{"compound": "Rb₆Ag₂OS", "space_group": "Fm3̄m", "method": "HSE", "theoretical band gap [eV]": 1.51}
{"compound": "Fe₅AlSi₂", "space_group": "R3̄m", "method": "r²SCAN", "theoretical band gap [eV]": 0.00}
{"compound": "Ba5Hf4Zr2O17", "space_group": "Cmmm", "method": "HSE", "theoretical band gap [eV]": 4.59}
{"compound": "TlCu₃S₂", "space_group": "P3̄m1", "method": "HSE", "theoretical band gap [eV]": 1.93}
{"compound": "Li₄CaP₂", "space_group": "R3̄m", "method": "HSE", "theoretical band gap [eV]": 1.75}
{"compound": "RbNaBe2F6", "space_group": "C2/m", "method": "r²SCAN", "theoretical band gap [eV]": 7.57}
{"compound": "open-framework Si (Si24)", "method": "HSE", "theoretical band gap [eV]": 1.02, "experiment": "band gap = 1.3 eV (Si24, orthorhombic, direct, approximate value)"}
{"compound": "BiOF", "space_group": "P4mm", "method": "GGA-PBE", "theoretical band gap [eV]": 0.73, "experiment": "BiOF (P4/nmm): band gap = 3.4 eV"}
{"compound": "LiCo₂F₆", "space_group": "P4₂/mnm", "method": "r²SCAN", "theoretical band gap [eV]": 0.06}
{"compound": "Sr₂C₂S", "space_group": "Cmme", "method": "HSE", "theoretical band gap [eV]": 2.76}
{"compound": "cristobalite-type BPO₄", "space_group": "I4̄", "method": "GW (G₀W₀@r2SCAN)", "theoretical band gap [eV]": 11.27}
{"compound": "TmBiO₃", "space_group": "R3c", "method": "r²SCAN", "remark": "4f levels left out", "theoretical band gap [eV]": 3.55}
{"compound": "Mg3SiO4F2", "space_group": "Pnma", "method": "HSE", "theoretical band gap [eV]": 7.19}
{"compound": "NiO", "space_group": "P63/mmc", "method": "r²SCAN", "theoretical band gap [eV]": 2.19, "experiment": "NiO (rocksalt (cubic), Fm-3m): band gap = 4.3 eV"}
{"compound": "NaAuSe2", "space_group": "P21/c", "method": "r2SCAN+rVV10", "theoretical band gap [eV]": 1.10}
{"compound": "ordered Hg₀.₇₅Cd₀.₂₅Cl", "space_group": "C2/m", "method": "r2SCAN+D4", "theoretical band gap [eV]": 1.87}